Task: estimate the LDA result for Au4Cu3Zn in I4/mmm, no. 139 (remark: doubtful: it includes the strain energy of another functional's geometry).
Answer: energy of formation -0.10 eV/atom

Task: estimate the rVV10 result for Hf2WV2Se10 in P-3m1, no. 164.
Answer: shear modulus (Hill average) 22.52 GPa, Young's modulus (Hill average) 56.52 GPa, elastic constant C11 99.62 GPa, elastic constant C12 26.71 GPa, elastic constant C13 19.36 GPa and elastic constant C33 44.14 GPa

Q: What does SevenNet-l3i5 (machine-learned potential) give for Ru3RhNiAl5 in P4mm (remark: without LO-TO splitting)?
A: The top optical phonon is 370 cm-1.

Q: What does r2SCAN give for Ga2B4N5Sb in P3m1, no. 156?
A: The density of states within about 0.4 eV of the Fermi level is 0.175 states/eV per atom.

Task: estimate the CHGNet 0.3.0 (machine-learned potential) result for ordered Sn0.2Ge0.8Te in Cm, no. 8 (uniaxial strain ∥ [100]: -1%) (remark: doubtful).
Answer: energy relative to the unstrained cell 0.084 meV/atom and uniaxial stress, positive in tension -0.101 GPa

Q: What does PET-OMat-S (machine-learned potential) give for Ni3PdPt4Pb4 in I4mm (-1.5% biaxial strain in the (100) plane)?
A: The volume is 18.1 Å³/atom.

Task: estimate the LDA result for Mn2C in Pnnm, no. 58 (spin-parallel state) (remark: doubtful).
Answer: volume 8.8 Å³/atom

Task: estimate the MACE-MPA-0 (machine-learned potential) result for Pb5HgSe3Te3 in P3m1, no. 156.
Answer: energy of formation -0.41 eV/atom

Task: estimate the r2SCAN+D3(BJ) result for C16H8Br2P2O2 in P21/c (remark: doubtful: the cells may differ in a second way, such as a distortion that only some of them made, so their differences needn't come from the stated change).
Answer: volume 11.7 Å³/atom

In the lab, Ti3NiS6 (R-3) shows a volume of 16.95 Å³/atom (diffraction).
Task: estimate the r2SCAN result for Ti3NiS6 in R-3, no. 148.
Answer: volume 16.9 Å³/atom

In the lab, MnGe (P213) shows a band gap of 0 eV (a metal, no gap).
Q: What does rMGGAC give for B20 manganese monogermanide (++−− spin pattern)?
A: The computed band gap is 0.00 eV.

Q: What does SevenNet-l3i5 (machine-learned potential) give for LuCuO3 in R-3c, no. 167 (remark: without LO-TO splitting)?
A: The top optical phonon is 574 cm-1.

Q: What does HSE06 give for Ba3SrV2O8 in Amm2?
A: The largest spin moment on one atom is 0.975 μB.

Q: What does rev-vdW-DF2 give for ZnGeSe in P3m1, no. 156 (keeping the HgGeSe lattice)?
A: The reflectance at 589 nm is 54.89 %, the refractive index at 589 nm is 4.673, the extinction coefficient at 589 nm is 3.042, the refractive index at 193 nm is 0.503 and the extinction coefficient at 193 nm is 1.671.

Q: What does HSE06 give for WCoNiCu in Pmmm, no. 47?
A: The volume is 11.9 Å³/atom.

Task: estimate the rVV10 result for C5H4Br2OS2 in C2/c, no. 15 (at a pressure of 4 GPa) (remark: without LO-TO splitting).
Answer: top optical phonon 3143 cm-1